Computed values

crystal  space group  system  method  computed electronic band gap [eV]  observed
Bi2 In1 Sn2 Tl1  Pm  superlattice with 2/2 periodicity  DFT-HSE06  0.00  -
Ba2 Zn1  I4/mmm  -  TASK  0.00  -
Mo1 P1  Pnma  -  DFT-r2SCAN  0.00  Mo1 P1 (P-6m2): band gap = 0 eV (a metal, no gap)
Ga1 In1 S1 Se1  P3m1  -  rev-vdW-DF2  0.44  -